Simulation summary

Within r2SCANh, triclinic Sr23CePoTe7O48 (No. 2) is found to have an energy above competing phases of 29 meV/atom. La2Ir (Fm-3m) was studied in DFT (r2SCAN), where its density equals 8.78 g/cm³, its cohesive energy equals 5.63 eV/atom and its states at Fermi level equals 0.813 per eV per atom. The (103) surface of CrSi2 (I4/mmm) (no spin) was studied in DFT (r2SCAN), where its surface energy equals 2.48 J/m². hexagonal Mg2Be3(PO4)3(OH)·6H2O (No. 173) was studied in a hybrid's calculation of manganese's light (HSE06 ΔSCF on r2SCAN+U's structure, scaled to measurement), where its energy of Mn²⁺'s emission equals 1.96 eV. tetragonal Y2Ru3Si3 (No. 129) was studied in DFT (r2SCAN), where its bulk modulus equals 135 GPa. HoPdSb (P63mc) was studied in DFT (r2SCAN), where its energy of formation equals -1.19 eV per atom. Within DFT (PBEsol), the monoclinic Li2Mg2Mo3O8(100) surface (No. 8) (remark: may be polar) is found to have a surface energy of 0.95 J/m². monoclinic MgCdGe2N4 (No. 7) was studied in HSE06+D3, where its energy of formation equals -0.41 eV per atom. Within NEVPT2, MgSO4 (Pnma) (ion: Ni2+, site: Mg) is found to have an energy of Ni²⁺'s ³T2 band of 0.75 eV, an energy of Ni²⁺'s ³T1(F) band of 1.38 eV and an energy of Ni²⁺'s ³T1(P) band of 3.07 eV. LiYMg6 (P-43m) (compare: mixture) was studied in DFT (LDA), where its volume in LDA equals 22.58 Å³ per atom, its formation energy in LDA equals -0.015 eV per atom and its largest moment on an atom in LDA equals 0.00 μB. The (0001) surface of Cd(OH)F (P-3m1) was studied in r2SCAN+rVV10, where its semilocal ionisation energy equals 8.24 eV and its semilocal electron affinity equals 5.58 eV. Within DFT (r2SCAN), tetragonal HfTaCuGeSi2S (No. 129) is found to have a volume of 15.4 Å³ per atom.